Simulation summary

With GGA-PBEsol, we obtain for CdZnS2 (space group P-4m2) (+1.2% biaxial strain in the (001) plane) a minimum optical phonon frequency ω_min at the Γ point (imaginary modes negative) of 68.74 cm-1.
With GGA-PBE, we obtain for trigonal CHfN₂Zr₂ (space group P3m1) a DOS within ~0.2 eV of EF of 0.292 states/eV per atom.
Calculations on rhombohedral ordered Ge₀.₅Si₀.₅C (space group R3m) (+3% (0001) biaxial strain) with optB88-vdW yield a calculated Eg of 0.81 eV.
Calculations on trigonal ordered Ta₀.₅Nb₀.₅C (space group P3̄m1) with SevenNet-0 (machine-learned potential) yield an E_form of -0.28 eV atom⁻¹.
Calculations on orthorhombic CuZn (space group Pmma) with r²SCAN yield an atomic volume of 12.5 Å³/atom. Measurements on CuZn (Pm-3m) find a volume of 12.77 Å³/atom (diffraction).
Calculations on trigonal AlIn₂N₃ (space group P3̄m1) (+2.4% [0001] uniaxial strain, lateral dimensions fixed) with revPBE yield a harmonic mean of the directional hole effective masses of 0.688 mₑ.
Calculations on rock-salt PbTe (+1.5% biaxial strain parallel to (001), zero out-of-plane strain) with GW (G0W0@PBE) yield a calculated Eg of 1.10 eV. In experiments on unstrained PbTe (Fm-3m), the band gap is 0.29 eV (bulk).
Calculations on fluorite-type Ga₂Pt (+2% biaxial strain parallel to (110), zero out-of-plane strain) with GGA-PBE (remark: doubtful) yield an energy relative to the unstrained structure of 10.56 meV per atom.
Calculations on tetragonal NiPd (space group I4₁/amd) with EAM (force field) yield an atomic volume of 13.1 Å³/atom.
With GGA-PBE, we obtain for B2 AlIr (space group Pm3̄m) a Poisson's ratio from the Hill-averaged bulk and shear moduli of 0.327, an aggregate compressional wave velocity VP of 5.160 km/s, an aggregate shear-wave velocity VS of 2.618 km/s and a Debye temperature derived from elastic moduli of 365.0 K.
With GGA-PBEsol, we obtain for HfZrC2 (space group R-3m) an E_form of -0.97 eV atom⁻¹.
With GGA-PBE, we obtain for hexagonal Li₃P (+1.5% biaxial strain parallel to (112̄0), zero out-of-plane strain) a harmonic mean of the directional hole effective masses of 0.600 mₑ, an energy relative to the unstrained structure of 2.055 meV per atom and an average in-plane normal stress (+ tensile, − compressive) of 1.447 GPa.
With r²SCAN, we obtain for trigonal HfNW (space group P3m1) a C13 of 189.6 GPa, a C33 of 469.4 GPa, a C44 of 127.0 GPa, a direction-averaged Drude plasma frequency of 5.141 eV, a ħω_p,ab of 4.930 eV and an intraband plasma frequency ωp (E ∥ c) of 5.538 eV.
Calculations on tetragonal Ga₂N₃Y (space group I4̄m2) with PET-OMAD-S (machine-learned potential) yield an incompressibility of 148 GPa.
Calculations on PbTiO3 (space group P4mm) with GGA-PBE (remark: doubtful: it relaxed to a cell whose proportions differ from the given one's by over 8%) yield a calculated direct gap Eg,dir of 2.867 eV.
Calculations on Nowotny–Juza LiPZn (-1% strain applied along the [001] axis) with rev-vdW-DF2 yield an atomic volume of 15.7 Å³/atom. As measured, unstrained LiPZn (F-43m) has a volume of 16.08 Å³/atom (diffraction).
Calculations on tetragonal ordered CdSe₀.₅S₀.₅ (space group P4̄m2) with PBE+D3(BJ) (remark: doubtful: it includes the strain energy of another functional's geometry) yield a ΔH_mix relative to CdS (F4̄3m) and CdSe (F4̄3m) of 5.245 meV per atom.
Calculations on rhombohedral CTiV (space group R3m) with MACE-MPA-0 (machine-learned potential) yield an E_form of -0.54 eV atom⁻¹.
Calculations on cubic F₆K₂NaRh (space group Fm3̄m) with HSE06 yield a calculated Eg of 4.55 eV.
Calculations on zinc-blende CdTe (space group F-43m) (at 1 GPa) with GGA-PBE yield a conduction-band effective mass of 0.06 mₑ. Measurements on CdTe (F-43m) at ambient pressure find an electron mass of 0.11 m_e (density-of-states).
With GGA-PBEsol, we obtain for α-B₂Mo (space group P6/mmm) (lattice fixed to that of NbB₂) a mean nearest-neighbour (NN) spacing of 2.001 Å and an avg. NN distance at the Mo site (12 neighbors) of 2.429 Å.
Calculations on α-AlH₃ (-0.75% (0001) biaxial strain) with GGA-PBEsol yield an out-of-plane strain normal to (0001) of 0.234 %.
With GGA-PBEsol, we obtain for O3-NaO₂Sc (+1% (0001) biaxial strain) (remark: doubtful) a lattice thermal conductivity κL along c at 300 K of 5.234 W m-1 K-1.
Calculations on zinc-blende GaN with GGA-PBE yield an atomic volume of 11.8 Å³/atom. Measurements on GaN (P63mc) find a volume of 11.52 Å³/atom (diffraction).